r2SCAN+D3(BJ) predicts that triclinic Al1 S2 (P-1) has a formation energy of -1.0 eV/atom.
HSE predicts that AlPO2Se2 (P1) has a calculated smallest direct gap of 3.868 eV, a hole mass (harmonic mean over directions) of 1.089 m_e, a shear modulus (Hill average) of 18.89 GPa, a Young's modulus (Hill average) of 45.42 GPa, a Poisson's ratio (Hill average) of 0.202 and a longitudinal speed of sound in a polycrystal of 4.000 km/s.
r2SCAN+rVV10 gives LiFeI4 (P2/m) (no spin) a lattice constant a of 7.036 Å, a lattice constant b of 3.818 Å, a lattice constant c of 6.998 Å, a density of 5.284 g/cm³ and a mean distance to the nearest neighbour of 2.668 Å.
GGA-PBEsol predicts that trigonal Cu1 Ni8 Pd1 Sn2 (P3m1) has a density of states within about 0.4 eV of the Fermi level of 1.226 states/eV per atom.
HSE gives trigonal Cr1 Cs2 H6 Li1 (P-3m1) (ferromagnetic (10-11) sheets with alternating magnetization) a largest spin moment on one atom of 2.123 μB.
PBEsol+SOC gives rhombohedral Re2 S1 Se1 Te2 (R3m) a calculated band gap of 0.0 eV.
r²SCAN predicts that BeGa2Te4 (I-4) has a volume of 29 Å³/atom.
OFR2 gives tetragonal Fe2 Mo1 Pt3 (P4/mmm) (-0.8% (001) biaxial strain) a magnetic moment of 1.1 μB/atom.
r²SCAN gives Na2Li2RhO4 (C2/m) a mean distance from the Rh site to its 6 nearest neighbours of 2.037 Å.
LDA gives orthorhombic Au1 Mn5 (Cmmm) a magnetic moment of 0.0 μB/atom.
WC predicts that hexagonal Ni5 Pt1 (P-62m) has a magnetic moment of 0.6 μB/atom.
r2SCAN+D3(BJ) predicts that orthorhombic C2 N2 Te3 (Pnma) (remark: doubtful) has a hole mass (harmonic mean over directions) of 0.851 m_e.
HSE predicts that monoclinic Bi2 O4 Pb1 (C2/m) has a formation energy of -0.9 eV/atom.
GGA-PBEsol predicts that cubic Laves phase ScIr2 has a density of states within about 0.2 eV of the Fermi level of 0.720 states/eV per atom, a shear modulus (Hill average) of 111.2 GPa, a Young's modulus (Hill average) of 288.9 GPa, an elastic constant C11 of 347.2 GPa, an elastic constant C12 of 184.7 GPa and an elastic constant C44 of 137.3 GPa.
SevenNet-l3i5 (machine-learned potential) predicts that CuZr (Cm) (-4.5% uniaxial strain along [001]) has a volume of 18 Å³/atom.
OFR2 predicts that NiZn2Al (P63/mmc) (on the lattice of PtZn2Al) has a density of states within about 0.2 eV of the Fermi level of 0.275 states/eV per atom.
GGA-PBEsol predicts that zircon-type scandium orthovanadate (ε_biax = +3% in the (110) plane, all other strains zero) (remark: doubtful: two programs disagree under PBEsol) has an energy relative to the unstrained cell of 21.73 meV/atom.
optB88-vdW predicts that orthorhombic Na3 Nb1 Se2 Te2 (Fmm2) has an electron effective mass of 0.77 m_e.
PET-OMat-S (machine-learned potential) predicts that TaCr2CN2 (P3m1) (remark: without LO-TO splitting) has a highest zone-center phonon of 756 cm-1.
HISS gives trigonal Ba3 Nb2 O9 Ti1 (P-3m1) a calculated band gap of 0.0 eV.
r²SCAN gives A15 columbium a volume of 18 Å³/atom. Experimentally, Nb (Im-3m) has a volume of 18.07 Å³/atom (diffraction).
TASK predicts that rhombohedral Ag3 F7 Ge1 (R3m) (+3% uniaxial strain parallel to [11-20]) has a calculated band gap of 2.1 eV.
SCAN+rVV10 predicts that wurtzite cadmium(II) telluride (P6_3mc) has a hole mass (harmonic mean over directions) of 0.208 m_e. As measured, CdTe (zincblende, F-43m) has a hole mass of 0.66 m_e (77 K).
PBEsol+U+SOC gives cubic Gd1 La6 Se8 (Fm-3m) (remark: doubtful) a density of states within about 0.4 eV of the Fermi level of 0.487 states/eV per atom.